InGa3Al2N6 [P3m1], +1.2% biaxial strain in the (0001) plane by HSE06@PBE => theoretical lowest direct band-gap energy E_dir 2.003 eV
Al1 Ga2 O6 Sc1 [R3, no. 146], +2.4% uniaxial strain along [0001] by DFT-PBEsol => electron effective mass 0.37 m_0
tetragonal NaNbO3 [P4/mbm] by DFT-PBEsol => average volume per atom 11.9 A^3/atom [observed: NaNbO3 (Pbcm): volume 11.89 Å³/atom (diffraction)]
ordered Cd0.25Zn0.75S0.75Se0.25 [R3m, no. 160], -0.5% uniaxial strain along [0001] by DFT-PBEsol => unit-cell edge length a 7.865 angstrom, c lattice constant 9.525 angstrom, crystal density 4.723 g cm⁻³, average nearest-neighbor distance 2.370 angstrom, minimum first-shell coordination distance d_min of S 2.338 angstrom, longest S–neighbour distance in the first coordination sphere 2.501 angstrom
L10 PdZn [P4/mmm, no. 123], -0.8% uniaxial strain along [001] by PET-MAD-S 1.6 (machine-learned potential) => wavenumber of the lowest-lying optical phonon at the Brillouin zone centre (negative if imaginary) 180.5 cm^-1
Co1 Ge1 [Pm-3m, no. 221], spins alternating (111) planes by DFT (LDA) => total magnetic moment per atom 0.00 μB/atom
D022 NbAl3, +2.4% uniaxial strain along [001] by DFT-PBEsol => unit-cell edge length a 3.812 angstrom, c lattice constant 8.772 angstrom, crystal density 4.530 g cm⁻³, average nearest-neighbor distance 2.695 angstrom, minimum first-shell coordination distance d_min of Nb 2.695 angstrom, longest Nb–neighbour distance in the first coordination sphere 2.905 angstrom [observed: unstrained NbAl3 (DO22, I4/mmm): density 4.5 g/cm³ (approximate); unstrained NbAl3 (D0_22, I4/mmm): a = 3.841, c = 8.609 Å]
O5 Ta1 V1 [Pm, no. 6], at 6 GPa by DFT-r2SCAN => theoretical band-gap energy 1.17 eV
C1 Mg6 N1 Zn2 [P4/mmm, no. 123], +1.6% biaxial strain in the (100) plane by WC => theoretical band-gap energy 0.00 eV
VS2 [Pa-3] by DFT-PBEsol => density of states within about 0.4 eV of the Fermi energy 0.906 states/eV per atom, spin polarization near the Fermi level 54.02 %, maximum atom-resolved spin moment 1.301 Bohr magnetons, ΔE (vs. P42/mnm phase) 158.9 meV/atom
24R-SiC [R3m, no. 160], -0.5% biaxial strain in the (0001) plane by GFN1-xTB (tight binding) => hole eff. mass (directional harmonic avg.) 0.918 m_0 [observed: unstrained SiC (phase not stated): hole mass 1 m_e]
Ga2Al2SbPAs2 [Fmm2] by DFT-PBEsol => average volume per atom 23.5 A^3/atom